Calculated properties

HgMnTeO₆ (space group P3̄1c, no. 163)
functional: r2SCAN+U
bulk elastic modulus: 129 GPa

scheelite-type YVO4 (space group I41/a)
functional: r2SCAN
shear elastic modulus: 64 GPa
E-modulus: 170 GPa
measured: YVO4 (I41/amd): Young's modulus 133 GPa

ScAlSeS₂ (space group Cmc2₁, no. 36), P_S defect
functional: the study of a defect (r2SCAN+rVV10, against HSE06's band edges)
ΔH_f of the defect at E_F = E_VBM + E_g/2 in its most favorable growth limit: 1.57 eV

KCuO (space group I4₁/acd, no. 142)
functional: HSE06
E_f: -0.96 eV atom⁻¹

ReMnCo₂ (space group Cmcm, no. 63)
functional: r2SCAN
average volume per atom: 12.5 Å³/atom

Na₃Ti₃Mo₄Si₄N₁₆ (space group P3̄m1, no. 164)
functional: r2SCAN
density: 4.88 g/cm3
cohesive energy per atom: 5.58 eV atom⁻¹
Fermi-level density of states: 0.17 per eV per atom

Cs₄MgS₃(010) (space group P1̄, no. 2)
functional: HSE06, as a correction to r2SCAN+rVV10
remark: about 0.8 eV less on a face of like energy
HSE06 ionization potential of the most stable surface: 3.61 eV
HSE06 electron affinity: 0.82 eV

CsKNa₂Li₁₂Si₄O₁₆ (space group I4/m, no. 87)
functional: r2SCAN
total magnetic moment per atom: 0.00 Bohr magnetons per atom

Mg₈Zn₃GaSe₁₂(112) (space group P1, no. 1)
functional: r2SCAN
surface energy per unit area: 0.47 J/m²

ScZrW₂MoC₅ (space group P6₃mc, no. 186)
functional: r2SCAN
total magnetic moment per atom: 0.00 Bohr magnetons per atom

Y2ON (space group R-3m)
functional: r2SCAN
total magnetic moment per atom: 0.00 Bohr magnetons per atom

MgCd₃Te₄ (space group P4̄3m, no. 215)
functional: r2SCAN+rVV10
calculated bandgap energy: 1.61 eV

Mn3H4As2O8 (space group P-3)
functional: r2SCAN+U+rVV10
remark: the magnetic order is undecided
total magnetic moment per atom: 0.29 Bohr magnetons per atom

EuCuSnGe₂₄Si₃₂P₅ (space group P1, no. 1)
functional: HSE06
calculated bandgap energy: 0.57 eV

Mg₃ZnTe₄ (space group I4̄2m, no. 121)
functional: r2SCAN
average volume per atom: 32.5 Å³/atom

ferric arsenate (FeAsO₄) (space group P3₁21, no. 152)
functional: HSE06
calculated bandgap energy: 4.48 eV

Sn2TeSe3 (space group R-3m)
functional: HSE06
calculated smallest direct gap: 0.22 eV
calculated electronic band gap E_g with SOC included: 0.14 eV

NaBa₄AgAs₂Te₂ (space group Pmmn, no. 59), V_Te⁰ defect
functional: r2SCAN+rVV10
M_tot(with vacancy) − M_tot(pristine): 0.83 μ_B

Li2NiO3 (space group C2/m)
functional: r2SCAN+U
density: 4.24 g/cm3
formation energy ΔE_cp relative to the most competing phases: -43 meV atom⁻¹

B33 ZrNi
functional: r2SCAN
E_f: -0.46 eV atom⁻¹
measured: formation enthalpy -101 kJ/mol (298 K, direct synthesis calorimetry)

Li₂Hf₃N₄(0001) (space group R3̄m, no. 166)
functional: PBEsol
surface energy per unit area: 0.38 J/m²

MnP-type nickel germanide
functional: PBEsol
average volume per atom: 13.1 Å³/atom
measured: volume 13.40 Å³/atom (diffraction)

CsInB2N2 (space group P-6m2)
functional: r2SCAN+rVV10
E_f: -0.98 eV atom⁻¹

CsSe₄S₅ (space group P1, no. 1)
functional: r2SCAN+rVV10
E_f: -0.24 eV atom⁻¹

MnMoN₂(112) (space group Pbcm, no. 57)
functional: r2SCAN
remark: perhaps lowered by a distortion
surface energy per unit area: 2.34 J/m²

SiHSF (space group Pm, no. 6)
functional: r2SCAN+rVV10
density: 1.97 g/cm3
cohesive energy per atom: 4.11 eV atom⁻¹

zirconium oxide (ZrO₂) (space group R3̄, no. 148)
functional: r2SCAN
E_f: -3.62 eV atom⁻¹
measured: ZrO2 (baddeleyite, P21/c): formation enthalpy -1100.6 kJ/mol

ScTiN2 (space group R-3m), (10-14) surface
functional: r2SCAN
r2SCAN molecular adsorption energy of H₂: -0.11 eV

NaMnGe₂O₆ (space group C2/c, no. 15)
functional: HSE06
remark: the magnetic order is undecided
largest atom-resolved magnetic moment: 3.32 μ_B
magnetic polarization J: 0.40 T
energy gain of the FM state over the most stable alternative spin configuration: 0.0 meV per magnetic atom
measured: ordered moment 1.92 μB (for Mn, 3 K, neutron powder diffraction)

LiBa8Al12AsO24 (space group P-43m)
functional: r2SCANh
calculated bandgap energy: 1.58 eV

SrRu₃O₆ (space group C2/m, no. 12)
functional: r2SCAN
density: 5.98 g/cm3
formation energy ΔE_cp relative to the most competing phases: 105 meV atom⁻¹
cohesive energy per atom: 5.23 eV atom⁻¹
Fermi-level density of states: 0.06 per eV per atom

Lu₂YC (space group Immm, no. 71)
functional: r2SCAN+D4
remark: with most of the surface rearranged
degree of elongation of the equilibrium particle shape: 1.16
equilibrium morphology flatness: 1.03
surface area fraction of the dominant form on the equilibrium crystal shape: 45 %
weighted surface energy γ̄ (Wulff shape): 1.16 J/m²
formation energy of a 5 nm nanoparticle: -0.056 eV atom⁻¹
Wulff crystal sphericity: 0.93